Experiment gives Cu2GeSe4Zn (I-42m) a Debye temperature of 260 K (polycrystal, from elastic constants, from ultrasonic pulse-echo speeds of sound).
Q: What does PBEsol give for kesterite Cu2GeSe4Zn?
A: The elastic tensor component C44 is 40.36 GPa, the Poisson's ratio (Voigt–Reuss–Hill average) is 0.315, the polycrystalline P-wave velocity is 4.398 km/s, the isotropic aggregate V_S is 2.287 km/s and the θ_D from the mean sound velocity is 274.5 K.

Task: estimate the SevenNet-0 (machine-learned potential) result for hexagonal ordered Ba0.5Ca0.5As [#187].
Answer: elastic tensor component C44 18.20 GPa, Poisson's ratio (Voigt–Reuss–Hill average) 0.305, polycrystalline P-wave velocity 3.738 km/s, isotropic aggregate V_S 1.980 km/s and θ_D from the mean sound velocity 207.8 K

Q: What does MACE-MPA-0 (machine-learned potential) give for hexagonal C2InNb4Si [#187]?
A: The elastic tensor component C44 is 95.63 GPa, the Poisson's ratio (Voigt–Reuss–Hill average) is 0.290, the polycrystalline P-wave velocity is 6.076 km/s, the isotropic aggregate V_S is 3.307 km/s and the θ_D from the mean sound velocity is 444.6 K.

Task: estimate the PET-OMat-S (machine-learned potential) result for hexagonal Ag8HgSr2Zn [#187].
Answer: elastic tensor component C44 18.22 GPa, highest zone-center phonon frequency of the computed cell 190.9 cm⁻¹, mixing enthalpy with respect to P-6m2 SrAg4Zn and P-6m2 SrAg4Hg 2.887 meV atom⁻¹, Poisson's ratio (Voigt–Reuss–Hill average) 0.350, polycrystalline P-wave velocity 3.196 km/s and isotropic aggregate V_S 1.534 km/s

Task: estimate the HSE06 result for cubic CuPtTaZn [#216].
Answer: elastic tensor component C44 102.0 GPa and Poisson's ratio (Voigt–Reuss–Hill average) 0.399

Task: estimate the PET-MAD-S 1.6 (machine-learned potential) result for Hf2AgCu [P4mm].
Answer: elastic tensor component C44 76.23 GPa, Poisson's ratio (Voigt–Reuss–Hill average) 0.313, polycrystalline P-wave velocity 3.968 km/s, isotropic aggregate V_S 2.070 km/s and θ_D from the mean sound velocity 262.9 K

Task: estimate the PET-OMAD-S (machine-learned potential) result for Sc6PtAl2 [P-62m].
Answer: elastic tensor component C44 45.68 GPa, Poisson's ratio (Voigt–Reuss–Hill average) 0.276, polycrystalline P-wave velocity 5.016 km/s, isotropic aggregate V_S 2.789 km/s and θ_D from the mean sound velocity 335.3 K

Task: estimate the PET-OMat-S (machine-learned potential) result for trigonal Al3IrNiRu [#156].
Answer: elastic tensor component C44 76.57 GPa, Poisson's ratio (Voigt–Reuss–Hill average) 0.299, polycrystalline P-wave velocity 5.846 km/s, isotropic aggregate V_S 3.129 km/s and θ_D from the mean sound velocity 441.1 K

Q: What does PBEsol give for tetragonal Hg3SSe2 [#119]?
A: The elastic tensor component C44 is 21.99 GPa, the Poisson's ratio (Voigt–Reuss–Hill average) is 0.377, the polycrystalline P-wave velocity is 3.048 km/s, the isotropic aggregate V_S is 1.356 km/s and the θ_D from the mean sound velocity is 150.7 K.

Task: estimate the MACE-MPA-0 (machine-learned potential) result for tetragonal AgCo2Si2 [#127].
Answer: elastic tensor component C44 44.00 GPa, Poisson's ratio (Voigt–Reuss–Hill average) 0.360, polycrystalline P-wave velocity 5.981 km/s, isotropic aggregate V_S 2.793 km/s and θ_D from the mean sound velocity 405.7 K

Q: What does PET-OMAD-S (machine-learned potential) give for tetragonal HgI4Li2 [#111]?
A: The elastic tensor component C44 is 7.33 GPa, the Poisson's ratio (Voigt–Reuss–Hill average) is 0.324, the polycrystalline P-wave velocity is 1.880 km/s, the isotropic aggregate V_S is 0.960 km/s and the θ_D from the mean sound velocity is 97.75 K.

Task: estimate the PET-OMat-S+D3(BJ) (machine-learned potential) result for tetragonal MgNSSc [#123].
Answer: elastic tensor component C44 75.70 GPa, Poisson's ratio (Voigt–Reuss–Hill average) 0.201, polycrystalline P-wave velocity 8.657 km/s, isotropic aggregate V_S 5.298 km/s and θ_D from the mean sound velocity 721.5 K

Q: What does PBEsol give for trigonal C5Mo2Ta2W [#156]?
A: The elastic tensor component C44 is 195.6 GPa, the Poisson's ratio (Voigt–Reuss–Hill average) is 0.249, the polycrystalline P-wave velocity is 7.136 km/s, the isotropic aggregate V_S is 4.127 km/s and the θ_D from the mean sound velocity is 620.5 K.

Q: What does PET-OMat-S (machine-learned potential) give for WHfNbO6 [P312]?
A: The elastic tensor component C44 is 95.96 GPa, the Poisson's ratio (Voigt–Reuss–Hill average) is 0.306, the polycrystalline P-wave velocity is 5.992 km/s, the isotropic aggregate V_S is 3.166 km/s and the θ_D from the mean sound velocity is 453.4 K.

Q: What does PET-OMAD-S (machine-learned potential) give for tetragonal As4GaNSb4 [#82]?
A: The elastic tensor component C44 is 9.64 GPa, the Poisson's ratio (Voigt–Reuss–Hill average) is 0.384, the polycrystalline P-wave velocity is 3.119 km/s, the isotropic aggregate V_S is 1.355 km/s and the θ_D from the mean sound velocity is 158.7 K.

Task: estimate the PET-OMat-S (machine-learned potential) result for rhombohedral GeIn2S [#166].
Answer: elastic tensor component C44 22.43 GPa, Poisson's ratio (Voigt–Reuss–Hill average) 0.332, polycrystalline P-wave velocity 3.626 km/s, isotropic aggregate V_S 1.817 km/s and θ_D from the mean sound velocity 211.9 K